First-principles data

BaInSe2Br in C2221 by HSE06 hybrid DFT -> calculated bandgap 2.39 eV
RuSiS in P21/c by r2SCAN meta-GGA -> calculated bandgap 0.59 eV
Tl3AsS3 in R3m, No. 160 by an optimally tuned hybrid with spin-orbit coupling -> calculated bandgap 1.52 eV
ThSnN3 in Pbam, No. 55 by r2SCAN meta-GGA -> calculated bandgap 0.00 eV
Li7Lu3Cu2As6 in P31m, No. 157 by r2SCAN meta-GGA -> calculated bandgap 0.31 eV
CrO3 in Pnma, No. 62 by HSE06 hybrid DFT -> calculated bandgap 3.39 eV [lab value: CrO3 (Ama2): optical gap 2.0 eV]
Tl2CO3·H2O in P1, No. 1 by HSE06 hybrid DFT -> calculated bandgap 4.02 eV
Mg2FeH6 in Fm-3m by GGA-PBEsol -> calculated bandgap 1.80 eV
ZnP2O6 in P1 by r2SCAN meta-GGA -> calculated bandgap 5.58 eV
LuAgF4 in Pnma, No. 62 by HSE06 hybrid DFT -> calculated bandgap 4.26 eV
KInSe2 in I4/mcm by r²SCAN+rVV10 -> calculated bandgap 2.23 eV [lab value: KInSe2 (C2/c): band gap 2.71 eV (film, UV/visible spectroscopy)]
Hf5NiOs4 in Cmcm by r2SCAN meta-GGA -> calculated bandgap 0.00 eV
ThSn2O6 in P-31m, No. 162 by r²SCANh -> calculated bandgap 4.94 eV
NaLiSiS3 in Pna2_1, No. 33 by DD-r²SCANH -> calculated bandgap 5.22 eV
Cs2CdIBr3 in P4/nmm, No. 129 by HSE06 hybrid DFT -> calculated bandgap 3.27 eV
Cs2KAs in P4/nmm, No. 129 by HSE06 hybrid DFT -> calculated bandgap 1.58 eV
PbTeO3 in P4_1, No. 76 by GGA-PBE -> calculated bandgap 2.74 eV
TlAuBr4 in P2_1/c, No. 14 by HSE06 hybrid DFT -> calculated bandgap 2.09 eV
Ni2AlSi3 in Pn-3m by GGA-PBE -> calculated bandgap 0.00 eV
NaNbSe2 in P63/mmc by HSE06 hybrid DFT -> calculated bandgap 1.01 eV
galena (PbS) in Fm-3m by HSE06 hybrid DFT -> calculated bandgap 0.80 eV [lab value: band gap 0.41 eV (bulk)]
ZnAl4TcS8 in Pmn2_1, No. 31 by r²SCAN+rVV10 -> calculated bandgap 0.35 eV
SiS2-type BeCl2 by HSE06 hybrid DFT -> calculated bandgap 7.85 eV
Na4Ag6Hg2S7 in Fmm2, No. 42 by r2SCAN meta-GGA -> calculated bandgap 1.11 eV